Calculated properties

Crystal  Space group  System  Theory  Remark  Result  experiment
orthorhombic CaI₂  Pnnm  -  GGA-PBE  -  orientationally averaged electronic relative permittivity ε_r,∞ 3.931; isotropically averaged refractive index n(λ → ∞) 1.983  CaI2 (P-3m1): refractive index = 1.8 (at 410 nm)
orthorhombic Pt₂Ir  Immm  +2% equibiaxial strain in (001)  GGA-PBE  -  mean atomic volume 15.6 Å^3/atom  -
trigonal InPN₂  P3m1  cell parameters taken from InBN₂  GGA-PBE  -  theoretical E_gap 0.00 eV  -
orthorhombic Co₂Sr₃O₅  Immm  -  PBE+U  -  lattice parameter a 3.557 Å; unit cell dimension b 3.836 Å; lattice parameter c 21.44 Å  -
triclinic FeLi₆B₄O₁₀  P1̄  -  r²SCAN  -  magnetic moment 0.19 μ_B/atom  -
TiTaW6  Pmmm  -  AM05  -  theoretical E_gap 0.00 eV  -
trigonal SnSTe  P3m1  -  rVV10  -  mean atomic volume 28.0 Å^3/atom  -
Ce2Al2GeSi  Imm2  +2% uniaxial strain along [001]  GGA-PBE  -  spin polarization near the Fermi level 78.31 %; highest spin moment of any atom 0.715 μ_B; E_strain 3.178 meV per atom; uniaxial stress σ (positive in tension) 2.303 GPa  -
In  P6/mmm  -  r²SCAN  -  density of states within about 0.4 eV of the Fermi energy 0.536 states/eV per atom; highest Gamma-point phonon wavenumber of the calculated cell 118.4 cm^-1  -
SnO  -  two-dimensional crystal  HSEsol  -  conduction band minimum below the vacuum level 2.79 eV  -
orthorhombic Al₈Cu₃Ni₂Co₃  Pmm2  -  r²SCAN  -  density of states within about 0.4 eV of the Fermi energy 0.310 states/eV per atom; spin polarization near the Fermi level 6.32 %; highest spin moment of any atom 0.732 μ_B  -
cubic Ni  Fm3̄m  -1.5% biaxial strain in (111), no Poisson relaxation  r²SCAN  -  density of states within about 0.2 eV of the Fermi energy 1.232 states/eV per atom; average electron speed at the Fermi level 3.546 10⁵ m/s; spin polarization near the Fermi level -77.05 %; highest spin moment of any atom 0.710 μ_B  unstrained Ni (Fm-3m): ordered moment = 0.6 μB (for Ni, reduced to saturation at 0 K)
orthorhombic VTaZrSc  Pmm2  +2.25% biaxial strain in (001), no Poisson relaxation  r²SCAN  -  density of states within about 0.2 eV of the Fermi energy 1.033 states/eV per atom; average electron speed at the Fermi level 3.094 10⁵ m/s  -
LaAuO2  R-3m  on the lattice of LaAgO2  PBEsol+D3(BJ)+U  -  theoretical lowest direct band-gap energy E_dir 2.869 eV  -
hexagonal GaBNP  P6̄m2  +0.8% [112̄0] uniaxial strain  revPBE+D3(BJ)  -  mean atomic volume 14.2 Å^3/atom  -
CuAsO2  Immm  at 4 GPa  MS2  -  theoretical E_gap 0.62 eV  -
GeO2  P42/mnm  on the lattice of TiO2  LDA (VWN)  -  theoretical E_gap 0.20 eV  unstrained GeO2 (rutile, P42/mnm): band gap = 4.68 eV
monoclinic VTaLi₂N₄  C2/m  -  MACE-MPA-0 (machine-learned potential)  -  incompressibility 132 GPa  -
Li4TaBiV2O12  R3  +0.8% biaxial strain in the (0001) plane  GGA-PBEsol  -  E_strain 0.815 meV per atom; half-trace of the in-plane stress tensor (compression negative) 1.650 GPa  -
RuNi2Si6  P-3m1  +1.5% shear strain between [11-20] and [1-100]  GGA-PBE  -  mean nearest-neighbour distance 2.368 Å; shortest Si nearest-neighbour distance 2.339 Å; maximum distance from Si to its first-shell neighbors 2.918 Å  -
MgCdZn4O6  P2/m  +0.8% biaxial strain in the (001) plane  mBJ  doubtful  direction-averaged hole mass m_h (harmonic mean) 0.895 m_e  -
monoclinic ordered Cd₀.₅Zn₀.₅Te  Cm  -  GGA-PBEsol  -  theoretical lowest direct band-gap energy E_dir 0.855 eV  -
L12 Ni₃Ge  -  at 8 GPa  AM05  -  average electron speed at the Fermi level 1.653 10⁵ m/s  -
orthorhombic HgCuAgI₄  P222  +1% equibiaxial strain in (001)  GGA-PBE  -  mean atomic volume 37.9 Å^3/atom  -
zinc-blende LiI  F-43m  -  GGA-PBEsol  -  mean atomic volume 31.7 Å^3/atom  LiI (Fm-3m): volume = 27.00 Å³/atom (diffraction)
trigonal Ni₂CoFe  P3̄m1  -  AM05  -  magnetic moment 1.36 μ_B/atom  -
YSc2GaN4  P4/mmm  -0.75% biaxial strain in the (001) plane  GGA-PBE  -  mean atomic volume 12.0 Å^3/atom  -
L21 InAg₂La  -  -  GGA-PBE  -  mean atomic volume 23.8 Å^3/atom  volume = 22.90 Å³/atom (diffraction)
tetragonal Ga₂CaSe₄  I4̄  -  PBE+D3  doubtful: it includes the strain energy of another functional's geometry  formation energy -0.99 eV/atom  -
spinel Co₂SiO₄  -  -2% [001] uniaxial strain  rigid-ion Morse (force field)  -  E_strain 2.578 meV per atom; uniaxial stress σ (positive in tension) -4.324 GPa  -
orthorhombic ZnNiSc  Cmcm  -  r2SCAN+rVV10  -  density of states within about 0.2 eV of the Fermi energy 0.563 states/eV per atom  -
NbVN2  Pmm2  +2.25% biaxial strain in the (001) plane  GGA-PBEsol  -  mean atomic volume 9.9 Å^3/atom  -